{"formula": "bcc gold", "case": "substitutional cobalt dopant, Co doping level: 6.25%", "xc": "PBEsol+DMFT", "maximum dynamically screened moment of a d shell in the paramagnetic state [μB]": 1.921, "largest equal-time local magnetic moment of any d shell [μB]": 1.995}
{"formula": "MgC2 (magnesium acetylide)", "sg": "P42/mnm, no. 136", "xc": "LDA", "calculated width of the largest electronic gap close to E_F [eV]": 2.472, "calculated occupied-unoccupied gap [eV]": 2.472}
{"formula": "MoTe2", "sg": "P-6m2", "case": "sheet, 2 layers", "xc": "r2SCAN+rVV10", "electron affinity [eV]": 3.9, "measured": "MoTe2 (P63/mmc): electron affinity = 4.14 eV (film, 5.6 nm, UPS valence edge combined with the Tauc gap)"}
{"formula": "Nb3 Ru2 Ta1", "sg": "Amm2, no. 38", "xc": "optB86b-vdW", "ΔH_mix relative to Ta2Ru (I4/mmm) and Nb2Ru (I4/mmm) [meV atom⁻¹]": -1.569}
{"formula": "Cu7 Si1", "sg": "Immm, no. 71", "xc": "vdW-DF2", "calculated bandgap energy [eV]": 0.0}
{"formula": "Ag7 Al1 Au3", "sg": "P3, no. 143", "case": "neutral antisite aluminum on the gold sublattice, supercell of 33 atoms", "xc": "PBEsol", "mean density of states in a window of roughly ±0.4 eV centred on E_F [states/eV per atom]": 0.299}
{"formula": "Ag2 Ga1 Ti1", "sg": "P4/mmm, no. 123", "xc": "MACE-MPA-0 (machine-learned potential)", "V/N [Å3/atom]": 17}
{"formula": "Ba2 Cu1 Pt1 Sb2", "sg": "P-6m2, no. 187", "case": "tin substitutional on antimony (next to 3 Pt), on 1 of 8 sublattice sites", "xc": "BLYP", "remark": "doubtful: it includes the strain energy of another functional's geometry", "energy of substitution [eV]": 0.7}